Computed values

ilmenite CdSnO3 (R-3) | PBEsol | isotropic shear modulus μ (Hill approximation) 45.42 GPa | Young's modulus (Voigt–Reuss–Hill average) 123.3 GPa | elastic stiffness constant C11 259.5 GPa | elastic stiffness constant C12 138.0 GPa | elastic stiffness constant C13 95.24 GPa | elastic stiffness constant C33 171.6 GPa
ScCuO2 (C2/m) | SevenNet-l3i5 (machine-learned potential) | atomic volume 13.0 A^3/atom; vs experiment: ScCuO2 (P63/mmc): volume 12.77 Å³/atom (100 K, diffraction)
AlPt₂MgSr (I4̄m2), at the lattice parameters of CaMgPt₂Al | r2SCAN | mean nearest-neighbor separation 2.690 Å | average distance from the Sr site to its 16 nearest neighbors 3.371 Å
Mg₂SrP₂ (P3̄m1) | r2SCAN | lowest Γ-point phonon frequency excluding acoustic modes (imaginary reported as negative) 129.7 cm⁻¹ | average κL at 300 K 7.650 W/(m K) | basal-plane (⊥ c) lattice thermal conductivity at T = 300 K 8.230 W/(m K) | c-axis component of the lattice thermal conductivity tensor at 300 K 6.488 W/(m K) | lattice thermal conductivity (κxx + κyy + κzz)/3 at 300 K with one isotope per element 7.762 W/(m K)